{"formula": "intermetallic MnPdAu", "sg": "Imm2", "xc": "r²SCAN", "volume [Å³/atom]": 16}
{"formula": "intermetallic LaNi₂Pt₃", "sg": "P6/mmm", "xc": "r²SCAN", "volume [Å³/atom]": 17}
{"formula": "β-NaLiSO4", "sg": "P31c", "experiment": "volume 11.83 Å³/atom (296 K, diffraction)", "xc": "r²SCAN", "volume [Å³/atom]": 12}
{"formula": "lithium chromium molybdenum oxide Li₅Cr₈Mo₃O₁₉", "sg": "P1", "xc": "r2SCAN+U", "volume [Å³/atom]": 10}
{"formula": "LiVO(PO4)", "sg": "Cmme", "xc": "r2SCAN+U", "volume [Å³/atom]": 11}
{"formula": "uranium rhenium boride UReB₄", "sg": "Cmmm", "xc": "r²SCAN", "volume [Å³/atom]": 10}
{"formula": "magnesium cobalt hydride Mg₂CoH₅", "sg": "Cmcm", "xc": "r²SCAN", "volume [Å³/atom]": 8}
{"formula": "Mn3O4F", "sg": "C2/c", "xc": "r2SCAN+U", "volume [Å³/atom]": 11}
{"formula": "TaBS", "sg": "Cmcm", "xc": "r2SCAN+rVV10", "volume [Å³/atom]": 14}
{"formula": "Ta3V2B2", "sg": "Cmmm", "xc": "r²SCAN", "volume [Å³/atom]": 13}
{"formula": "samarium zinc arsenide Sm₂Zn₇As₇", "sg": "R3m", "xc": "r²SCAN", "volume [Å³/atom]": 22}
{"formula": "TiSnF8", "sg": "Amm2", "xc": "r2SCAN+rVV10", "volume [Å³/atom]": 12}
{"formula": "potassium iron fluoride KFeF₄", "sg": "Cmc2₁", "experiment": "KFeF4 (Pmn21): volume 15.11 Å³/atom (diffraction)", "xc": "PBE", "volume [Å³/atom]": 16}
{"formula": "intermetallic LiDy₃Rh₃", "sg": "R3̄", "xc": "PBE", "volume [Å³/atom]": 20}
{"formula": "silver yttrium scandium oxide Ag₂YScO₄", "sg": "Pnnm", "xc": "PBE", "volume [Å³/atom]": 15}
{"formula": "barium molybdenum oxide BaMoO₂", "sg": "P4/mmm", "xc": "r2SCAN+U", "volume [Å³/atom]": 17}